Computed values

crystal  symmetry  experiment  functional  remark  result
calcite-type vanadium(III) borate  R-3c  -  HSE  -  m_spin(V) 1.60 μB
LaVI5O16  P21/c  -  HSE06+D3  -  m_spin(V) 0.71 μB
BaV6O11  P63/mmc  -  vdW-DF-cx  -  m_spin(V) 1.13 μB
full-Heusler Ni2VSn  -  -  r2SCAN+D4  -  m_spin(V) 1.55 μB
C15 HfV2  -  -  vdW-DF2  -  m_spin(V) 0.00 μB
A15 vanadium-gallium  -  -  rev-vdW-DF2  -  m_spin(V) 0.00 μB
vanadium oxymonochloride (VOCl)  Pmmn  ordered moment 1.3 μB (for V, roughly, at 2 K, by neutron diffraction, on a powder)  r2SCAN+D3  -  m_spin(V) 1.48 μB
A15 V3Ge  -  -  MS2  -  m_spin(V) 0.12 μB
vanadyl molybdate (VMoO5)  P4/n  ordered moment 0.41 μB (for V, 2 K, neutron powder diffraction)  revPBE+D3  D3 may have made this false  m_spin(V) 0.52 μB
C40 VSi2  P6422  -  r2SCANh  -  m_spin(V) 0.41 μB
NaV2O4  C2/c  -  revPBE+D3  -  m_spin(V) 0.98 μB
MoPt2-type VPt2  Immm  -  revPBE  -  m_spin(V) 0.00 μB
VCo3  P63/mmc  -  vdW-DF2  -  m_spin(V) 0.00 μB; m_spin(Co) 0.00 μB
1T-vanadium(IV) selenide  -  -  vdW-DF3-opt2  -  m_spin(V) 0.53 μB
Magnéli phase tetravanadium heptoxide  -  -  r2SCANh  -  m_spin(V) 1.44 μB
rock-salt vanadium(III) nitride  Fm-3m  -  GGA-PBEsol  -  m_spin(V) 0.00 μB